Calculated properties

| compound | space group | system | functional | remark | result | expt. |
|---|---|---|---|---|---|---|
| Bi2RuAlO6 | P4/mmm, tetragonal | - | PBE | - | density of states N(E) averaged over approximately EF ± 0.2 eV 0.319 states/eV per atom; electron spin polarization in an energy window around EF -19.85 %; max. atomic spin moment ms 0.801 Bohr magnetons | - |
| NbMoO5 | Amm2 | -0.75% biaxial strain in the (001) plane | PBEsol | doubtful | magnetic moment 0.04 μB/atom | - |
| wurtzite indium(III) antimonide | P63mc, hexagonal | +1.6% strain applied along the [1-100] axis | SevenNet-0 (machine-learned potential) | - | cell volume per atom 36.7 Å³ per atom | unstrained InSb (F-43m): volume 33.85 Å³/atom (diffraction) |
| MgSiN2 (magnesium silicon nitride) | P3m1, trigonal | - | PBE | - | formation energy per atom -0.82 eV/atom | - |
| Na2S | P63/mmc | - | PBEsol | - | cell volume per atom 20.0 Å³ per atom | Na2S (Fm-3m): volume 23.39 Å³/atom (diffraction) |
| CoCu | R-3m, rhombohedral | -1.5% strain applied along the [11-20] axis | LDA | - | magnetic moment 0.77 μB/atom | - |
| AlBNP | Pm, monoclinic | - | PBE | - | density of states N(E) averaged over approximately EF ± 0.2 eV 0.108 states/eV per atom | - |
| GaB5N6 | P-62m, hexagonal | - | r²SCAN+D3(BJ) | - | mh* (harmonic average over directions) 0.952 m_e | - |